First-principles data

Calculations on ZnAl4As4Se (R3m, no. 160) with DD-RSH-CAM with spin-orbit coupling yield a calculated excess of the least direct gap over the band gap by DD-RSH-CAM of 0.47 eV.
With r2SCAN+rVV10, we obtain for HfOS (P2_13, no. 198) a bulk modulus of 156 GPa.
Calculations on Pb4Ti2Sb2O13 (Imm2, no. 44) with r2SCAN+rVV10 yield a volume of 13.4 Å³ per atom.
In experiments on Fe0.2Co0.8 (alloy), the saturation moment per atom is 1.95 μB. With r²SCAN, we obtain for FeCo4 (I4/m, no. 87) a largest atomic moment of 2.91 μB, a magnetisation of 2.12 T, a size of the spin polarisation at Fermi level of 62 % and a lead of parallel spins over the best other order of 212 meV per magnetic atom.
When BP (F-43m) is measured, the cohesive energy is 5.14 eV per atom (with the zero-point energy taken out). When BP (cubic, F-43m) is measured, the density is 2.97 g/cm³ (theoretical density). Calculations on wurtzite BP with r2SCAN+rVV10 yield a density of 2.98 g/cm³, an energy above competing phases of 14 meV/atom and a cohesive energy of 5.41 eV/atom.
Calculations on CrB-type ScSi (101) with r²SCAN yield a surface energy of 1.32 J/m².
With r²SCAN, we obtain for GdY3V4O16 (C222, no. 21) a bulk modulus of 138 GPa.
With LDA, we obtain for TiCrAs (P-62m, no. 189) (compare: mixture) a volume in LDA of 13.25 Å³ per atom, a formation energy in LDA of -0.677 eV per atom and a largest moment on an atom in LDA of 0.00 μB.